Measurements on BiIS (Pnma) find a highest zone-centre phonon of 284 cm⁻¹ (film, Raman). vdW-DF-C09 predicts that BiIS (P21/m, monoclinic) (in the BiSBr lattice) (remark: without LO-TO splitting) has a maximum zone-center phonon frequency (no LO-TO splitting) of 266 cm-1.
HSE06+D3(BJ) gives Se8Sn3Ti (P2/m, monoclinic) (+1.2% uniaxial strain parallel to [100]) a theoretical bandgap energy of 0.00 eV.